Simulation summary

| formula | space group | functional | remark | volume per atom [Å^3/atom] | experimental value |
|---|---|---|---|---|---|
| IrCs2Cl4IBr | No. 107 | r2SCAN | - | 32 | - |
| ScZr3S | Pm-3m | MS-PBEl | - | 23 | - |
| potassium zinc phosphide KZnP | P6<sub>3</sub>/mmc, #194 | MACE-MPA-0 (machine-learned potential) | - | 25 | volume 24.48 Å³/atom (diffraction) |
| InSe (indium monoselenide) | P-1, #2 | HSE06+D3 | doubtful: it relaxed to a cell whose proportions differ from the given one's by over 8% | 28 | - |
| Pb-Ga-Sn compound Pb<sub>7</sub>GaSn | P312, #149 | LAK | - | 33 | - |
| Ta-Cr-Mo-Fe compound Ta<sub>2</sub>Cr<sub>2</sub>MoFe | C2/m, #12 | SevenNet-0 (machine-learned potential) | - | 14 | - |
| GaSb | Cmc21 | PBEsol | - | 28 | - |
| Hf3Sc3Ru4Ga2 | I4/mmm | TM | - | 17 | - |
| WRuGe2 | Fm-3m | PET-MAD-S 1.6 (machine-learned potential) | - | 14 | - |
| LaYAuZn | P4mm | r2SCAN | - | 25 | - |
| Cs3RbKNaAs2 | P3m1 | r2SCAN | - | 41 | - |
| Cu<sub>2</sub>HgSnSe<sub>3</sub>S | Cm, #8 | PBEsol | - | 23 | - |